At the r2SCAN+D3(BJ) level, Zr4Ta4Se3S (I4mm) shows a near-Fermi-level density of states (DOS, window half-width ≈ 0.4 eV) of 0.482 states/eV per atom. At the PBEsol level, BaCaPH (P63mc) shows a formation energy from the elements of -0.9 eV per atom. At the PBEsol level, Cd2Au3Si (R-3m) (on the lattice of Cd2Ni3Si) shows a near-Fermi-level density of states (DOS, window half-width ≈ 0.2 eV) of 0.173 states/eV per atom. According to SevenNet-l3i5 (machine-learned potential), Ta3Au2 (I4/mmm) has an elastic modulus C44 of 50.27 GPa, a Poisson's ratio (Voigt–Reuss–Hill average) of 0.404, an isotropic aggregate VP of 3.673 km/s, a transverse wave speed cT in a polycrystalline solid of 1.476 km/s and a Debye temperature (elastic) of 189.8 K. At the MS1 level, MoNi3 (Pm-3n) shows a volume per atom of 12 Å3/atom. When MoNi3 (Pmmn) is measured, the volume is 11.90 Å³/atom (diffraction). According to HSE06, SnSi2Ge2 (Cm) (at 0.5 gigapascals) has a volume per atom of 24 Å3/atom. According to r2SCAN+rVV10, Na2CaSnCl6 (R3) has a computed minimum vertical band gap of 4.008 eV. At the r2SCAN level, Y2Sc3AgSe8 (R3m) shows a harmonic average of the effective mass of holes over crystal directions of 0.732 mₑ. At the rVV10 level, InSiTe3 (R-3) shows an elastic modulus C44 of 7.54 GPa, a maximum phonon frequency at Γ (simulation cell) of 449.7 1/cm and a Poisson's ratio (Voigt–Reuss–Hill average) of 0.290. At the PBEsol level, W2VSi6 (Fmmm) shows a Debye temperature (elastic) of 637.7 K. At the HSE06 level, AgCuZnTiSe4 (I-4) shows a computed minimum vertical band gap of 2.143 eV and a harmonic average of the effective mass of holes over crystal directions of 0.924 mₑ. According to PBEsol, Ti4Si2CN (P-3m1) has a bulk modulus of 186 GPa.